Within DFT-PBEsol, Ga2Al2P3Sb (P3m1) is found to have a V/N of 22.2 Å³/atom.
Within DFT (LDA), In5Sb3Te3 (Pmm2) is found to have a V/N of 34.6 Å³/atom.
In the lab, MoNi4 (I4/m) shows a volume of 11.66 Å³/atom (diffraction). Within PET-OMAD-S (machine-learned potential), MoNi4 (I4/m) is found to have a V/N of 11.2 Å³/atom.
Within DFT-HSE06, TaNbCo4Al6 (I4/mmm) ((100) in-plane biaxial strain of -1%) is found to have a V/N of 12.7 Å³/atom.
CsSnO6I (P312) was studied in DFT-PBEsol, where its V/N equals 18.3 Å³/atom.
Within DFT-r2SCAN, LiCaBi (P63mc) is found to have a V/N of 32.4 Å³/atom.
LiYSTe (P3m1) was studied in DFT-r2SCAN, where its V/N equals 26.7 Å³/atom.
Ca2La2CuAgP4 (Cm) was studied in MACE-MPA-0 (machine-learned potential), where its V/N equals 24.6 Å³/atom.
CaLaAg2As2 (P-3m1) was studied in DFT-r2SCAN, where its V/N equals 23.2 Å³/atom.
Cs2TaSBr5 (I4mm) was studied in rev-vdW-DF2, where its V/N equals 34.1 Å³/atom.
Within HISS, ZrCuGa2 (P4/mmm) (under 1.5 GPa) is found to have a V/N of 15.9 Å³/atom.
Within MACE-MPA-0 (machine-learned potential), Fe3PbGe2 (P-6m2) is found to have a V/N of 16.7 Å³/atom.
Within r2SCAN+D3(BJ)-ATM, LiNbO3-type ZnTiO3 (R3c) is found to have a V/N of 10.2 Å³/atom.
Within WC, CaAl2P2 (R-3m) is found to have a V/N of 21.2 Å³/atom.
SrN3Cl (P21/m) was studied in DFT-r2SCAN, where its V/N equals 17.0 Å³/atom.
As measured, TeO2 (P41212) has a volume of 14.70 Å³/atom (diffraction). Within MACE-MPA-0 (machine-learned potential), α-TeO2 is found to have a V/N of 16.1 Å³/atom.
TlNaS (P4/nmm) was studied in DFT-r2SCAN, where its V/N equals 25.3 Å³/atom.
Ta3W2Ru (P4/mmm) was studied in DFT-HSE06, where its V/N equals 16.4 Å³/atom.
Within DFT-r2SCAN, MgZn2SeTe2 (P3m1) (uniaxial [0001] strain of +2.4%) is found to have a V/N of 28.4 Å³/atom.
Within DFT (LDA), CuGa3As2Te2 (P-4m2) is found to have a V/N of 24.1 Å³/atom.
Na2LiAu3C6 (R32) was studied in DFT-PBEsol, where its V/N equals 19.3 Å³/atom.
Within vdW-DF-cx, CaZn4S4Se (R3m) is found to have a V/N of 22.5 Å³/atom.
Within PET-OMat-S (machine-learned potential), MgZrN2 (R-3m) is found to have a V/N of 11.6 Å³/atom.
Na2Li2BaP2 (R-3m) was studied in DFT-PBEsol, where its V/N equals 21.9 Å³/atom.
Experimentally, Ti2Sn (P63/mmc) at ambient pressure has a volume of 17.81 Å³/atom (diffraction). Within DFT-PBEsol, Ti2Sn (P63/mmc) (under 8 GPa) is found to have a V/N of 16.7 Å³/atom.
As measured, unstrained LaNbO4 (C2/c) has a volume of 13.85 Å³/atom (diffraction). Within SevenNet-0 (machine-learned potential), fergusonite LaNbO4 (C2/c) (-1.6% uniaxial strain along [001]) is found to have a V/N of 14.5 Å³/atom.
Within DFT-HSE06, MgBeSe2 (Cm) is found to have a V/N of 21.3 Å³/atom.
YFClI (R3m) was studied in r2SCAN+D3(BJ), where its V/N equals 24.6 Å³/atom.
Within PET-OMAD-S (machine-learned potential), Na4Pt2S2TeSe (Cm) is found to have a V/N of 22.4 Å³/atom.
Within PET-OMAD-S (machine-learned potential), SrPdH4 (Immm) is found to have a V/N of 11.8 Å³/atom.
Ag3O2 (R-3m) was studied in DFT-PBEsol, where its V/N equals 16.0 Å³/atom.
Experimentally, unstrained InS (Pnnm) has a volume of 23.29 Å³/atom (diffraction). Within r2SCAN+D3(BJ), InS (Pnnm) (+1% biaxial strain in the (001) plane) is found to have a V/N of 24.1 Å³/atom.